Calculated properties

formula  symmetry  system  method  remark  theoretical direct band gap [eV]  experiment
InAl₃As₄  Pm, monoclinic  in the GaAl₃As₄ lattice  PBE+D3  -  1.328  -
Cd₃Zn₅S₈  P3m1, trigonal  +1% [1-100] uniaxial strain  PBEsol  -  1.181  -
MgPbZn₄S₆  R3m, rhombohedral  -  PBE  -  1.270  -
Rb₂TaNbO₆  Pmm2, orthorhombic  -  HSE06@PBE  -  4.315  -
CdZn₃S₄  P3m1, trigonal  -  HSE06@PBE  -  2.698  Cd0.25Zn0.75S (alloy, P63mc): band gap = 3.2 eV (film, optical absorption)
In₂PAs  P-4m2, tetragonal  -  LDA  doubtful: the gap is so narrow that the bands may be crossed or inverted  0.130  -
hafnium orthosilicate  P-6m2, hexagonal  -  r2SCAN+D3(BJ)-ATM  -  5.325  -
InAl₅N₆  Cm, monoclinic  -1.2% (100) biaxial strain  HSE06@PBE  -  3.936  -
PbCl2  Fm-3m  -  GW (G0W0 from PBE)  -  5.470  PbCl2 (Pnma): band gap = 4.86 eV (probably a direct gap, at an unstated temperature, from optical spectra, on microcrystals embedded in NaCl)
Mg₂PbSiP₄  I-4, tetragonal  external pressure of 10 GPa  revPBE  -  1.669  -
In₂PCl  P-6m2, hexagonal  -  rSCAN  -  0.726  -
PbSnHfTiO₆  F-43m, cubic  external pressure of 3 GPa  HSE03  doubtful: the step to a band edge, which was taken from another method's bands, may not hold here  3.220  -